With DFT-PBE, we obtain for Hf$_2$N in P4$_2$/mnm ((001)-plane biaxial strain: +2.25%) a calculated band gap of 0.0 eV.
Calculations on Sr$_2$BiNbO$_6$ in Pmm2 (keeping the Ba$_2$BiNbO$_6$ lattice) with HSE06@PBE yield a calculated band gap of 2.8 eV.
In the lab, CdTe (wurtzite, P63mc) shows a band gap of 1.53 eV (nanostructure, micro-photoluminescence). With DFT-HSE06, we obtain for wurtzite CdTe a calculated band gap of 1.7 eV.
Experiment gives unstrained Sr2NiWO6 (I4/m) a band gap of 3.3 eV (powder, UV-vis diffuse reflectance). With DFT-PBEsol, we obtain for Sr$_2$NiWO$_6$ in Fm-3m (keeping the Ba$_2$NiWO$_6$ lattice) a calculated band gap of 0.9 eV.
Calculations on Cs$_2$PbGeI$_6$ in Fm-3m ((001)-plane biaxial strain: +3%) with HSE06@PBE yield a calculated band gap of 1.3 eV.
Calculations on L12 FeNi3 in Pm-3m with rSCAN yield a calculated band gap of 0.0 eV.
With DFT-PBE, we obtain for ScInO$_3$ in R32 ((0001)-plane biaxial strain: +2%) a calculated band gap of 2.5 eV.
In the lab, unstrained AgGaSe2 (I-42d) shows a band gap of 1.83 eV (direct). With HSE06@PBE, we obtain for chalcopyrite AgGaSe$_2$ in I-42d (-3.6% (001) biaxial strain, out-of-plane dimension fixed) a calculated band gap of 1.5 eV.
Calculations on PbTiO2Se in Pmm2 with DFT-PBE yield a calculated band gap of 0.4 eV.
Calculations on BiP4TaO10 in Pc with DFT-PBE yield a calculated band gap of 1.4 eV.
Calculations on ReAg$_2$Cl$_6$ in R-3 with rev-vdW-DF2 yield a calculated band gap of 0.5 eV.
Calculations on TaNbMoP$_3$ in P3m1 (+2% (0001) biaxial strain, out-of-plane dimension fixed) with DFT-PBEsol yield a calculated band gap of 0.0 eV.
With DFT-PBEsol, we obtain for VCoAg in Imm2 (+1.5% biaxial strain in the (001) plane) (remark: doubtful) a calculated band gap of 0.0 eV.
Calculations on LiAg$_2$ in P6/mmm with DFT-PBE yield a calculated band gap of 0.0 eV.
Calculations on Cd$_3$CSe in Pmmm with DFT-PBE yield a calculated band gap of 0.0 eV.
Calculations on Zr$_2$Co$_2$PSb in R3m with GW (G₀W₀@PBE) yield a calculated band gap of 1.3 eV.
Calculations on SiCO$_4$ in C2 with PBE0@PBE yield a calculated band gap of 7.8 eV.
With HSEsol, we obtain for CaCNAs in R3m a calculated band gap of 1.8 eV.
With DFT-HSE06, we obtain for a sheet of VReS4 (+1.5% uniaxial strain along a shortest lattice vector) a calculated band gap of 1.6 eV.
Calculations on PdCu5 in C2/m (+1.6% biaxial strain in the (010) plane, other dimensions held) with DFT-PBEsol yield a calculated band gap of 0.0 eV.
With mBJ, we obtain for AlBSb$_2$ in Pmma a calculated band gap of 0.0 eV.
With DFT-PBE, we obtain for MnPtPd$_2$Fe$_4$ in Pmmm a calculated band gap of 0.0 eV.
With BLYP, we obtain for a sheet of Mo2S3Se (-1.2% biaxial strain in its plane) a calculated band gap of 1.7 eV.
With WC, we obtain for Na$_2$Zn in I4/mcm a calculated band gap of 0.0 eV.